Calculated properties

At the r2SCAN level, AlAs₃Ga₂InSb [Cm] (-1% biaxial strain in the (100) plane) (remark: without LO-TO splitting) shows a top zone-centre optical mode of 365 cm⁻¹. According to SevenNet-0 (machine-learned potential), NiAuIn4 [P4/mmm] (remark: without LO-TO splitting) has a top zone-centre optical mode of 161 cm⁻¹. According to r2SCAN+D4, BeTe [P4₂/mnm] (remark: without LO-TO splitting) has a top zone-centre optical mode of 510 cm⁻¹. In the lab, BeTe (F-43m) shows a highest zone-centre phonon of 461 cm⁻¹ (film, Raman scattering). According to r2SCAN, AgInSSe [R3̄m] (on the lattice of YAgSSe) (remark: without LO-TO splitting) has a top zone-centre optical mode of 238 cm⁻¹. At the r2SCAN level, CaCu₂Sn₂ [C2/m] (-1.5% uniaxial strain along [001]) (remark: without LO-TO splitting) shows a top zone-centre optical mode of 222 cm⁻¹. According to PBEsol, Na2BaSnCl6 [R3] (remark: without LO-TO splitting) has a top zone-centre optical mode of 214 cm⁻¹. According to r2SCAN, CoCu₅ [P4/mmm] (remark: without LO-TO splitting) has a top zone-centre optical mode of 262 cm⁻¹. According to PET-OMat-S (machine-learned potential), Sc2Co [I4/mcm] (remark: without LO-TO splitting) has a top zone-centre optical mode of 221 cm⁻¹.